{"compound": "ordered In0.5Ga0.5O", "space_group": "#65", "method": "vdW-DF-cx", "mean density of states in a window of roughly ±0.2 eV centred on E_F [states/eV per atom]": 0.112}
{"compound": "ordered In0.5Al0.5N", "space_group": "#156", "method": "DFT (LDA)", "remark": "without LO-TO splitting", "highest-frequency Γ mode without LO–TO splitting [1/cm]": 722}
{"compound": "MnSeTeZn", "space_group": "#156", "method": "DFT-PBE", "remark": "not the ground state", "net spin moment [μ_B/atom]": 1.2}
{"compound": "ordered CdS0.25Se0.5Te0.25", "space_group": "#156", "system": "ordered P3m1 structure with 30% unlike-atom pairs", "method": "PW91", "remark": "doubtful: it includes the strain energy of another functional's geometry", "configurational energy relative to the ordered P3m1 structure containing 40% unlike pairs [meV atom⁻¹]": 0.086}
{"compound": "BeCd2MgSe4", "space_group": "#25", "method": "DFT-PBEsol", "E_f [eV per atom]": -0.7}
{"compound": "ordered Ge1.5Sn1.5N4", "space_group": "#174", "method": "PET-OMat-S (machine-learned potential)", "min. optical phonon freq. at Γ (imag. as negative) [1/cm]": -145.4}
{"compound": "rhombohedral BaO3Ti", "system": "ε_[0001] = -1.5%, uniaxial", "method": "GW (G0W0@PBE)", "theoretical bandgap [eV]": 4.1, "observed": "BaO3Ti (perovskite): band gap 3.2 eV (approximate, undoped)"}
{"compound": "Sc2AlN3", "space_group": "P-3m1", "method": "DFT-PBE", "bulk modulus B [GPa]": 212}
{"compound": "RuNi2Ga", "space_group": "Fm-3m", "method": "MACE-MPA-0 (machine-learned potential)", "min. optical phonon freq. at Γ (imag. as negative) [1/cm]": 130.2}
{"compound": "Ge3O8Zr", "space_group": "#65", "method": "PW91", "remark": "doubtful: it includes the strain energy of another functional's geometry", "E_f [eV per atom]": -1.6}
{"compound": "NiSc", "space_group": "#221", "system": "biaxially strained by +1.5% in the (001) plane", "method": "MS2", "mean Fermi velocity ⟨v_F⟩ [10⁵ m/s]": 6.120}
{"compound": "B20 RuSi", "method": "DFT-r2SCAN", "isotropic shear modulus μ (Hill approximation) [GPa]": 112.4, "Young's modulus (Voigt–Reuss–Hill average) [GPa]": 288.5, "single-crystal elastic constant C11 [GPa]": 321.8, "single-crystal elastic constant C12 [GPa]": 172.8, "single-crystal elastic constant C44 [GPa]": 148.0}
{"compound": "La3LiMnO7", "space_group": "#11", "method": "PBE+U", "largest single-site spin moment (m_max) [μB]": 2.990}
{"compound": "SnSi2Ge3", "space_group": "I-4m2", "system": "+1% biaxial strain in the (001) plane", "method": "DFT (LDA)", "theoretical bandgap [eV]": 0.2}
{"compound": "CaCdSn", "space_group": "#189", "method": "PBE+D3(BJ)", "atomic volume [Å^3/atom]": 26}
{"compound": "AlCu3", "space_group": "#164", "system": "2 GPa", "method": "DFT (LDA)", "a-axis length [Å]": 2.602, "c-axis length [Å]": 8.005, "mass per unit volume [g/cm3]": 7.697, "mean nearest-neighbor separation [Å]": 2.491, "avg. NN distance at the Al site (12 neighbors) [Å]": 2.565}
{"compound": "K2Te", "space_group": "Fm-3m", "method": "DFT-r2SCAN", "melting temperature T_m [K]": 885.7, "observed": "melting point 1193 K (differential thermal analysis)"}
{"compound": "GeNiPtSi", "space_group": "#11", "system": "ε_[010] = -1.5%, uniaxial", "method": "PET-MAD-S 1.6 (machine-learned potential)", "strain-induced change in total energy [meV atom⁻¹]": 1.031, "applied uniaxial stress (σ > 0 for tension) [GPa]": -1.568}
{"compound": "BiGaS3", "space_group": "R3c", "system": "at 0.5 GPa", "method": "PBE0", "theoretical E_g (direct) [eV]": 2.342}
{"compound": "AuSiSm", "space_group": "#129", "method": "DFT-PBE", "net spin moment [μ_B/atom]": 1.9}
{"compound": "CMoN5Nb5", "space_group": "#156", "system": "8 GPa", "method": "DFT-r2SCAN", "atomic volume [Å^3/atom]": 10}
{"compound": "F8MnSb2", "space_group": "#14", "method": "DFT-r2SCAN", "largest single-site spin moment (m_max) [μB]": 4.630}
{"compound": "HfN3NbZr", "space_group": "#107", "system": "biaxially strained by -2% in the (110) plane", "method": "DFT-PBEsol", "strain-induced change in total energy [meV atom⁻¹]": 21.48, "mean in-plane stress (negative in compression) [GPa]": -16.00}
{"compound": "S5Ta2", "space_group": "#65", "method": "DFT-PBEsol", "atomic volume [Å^3/atom]": 24}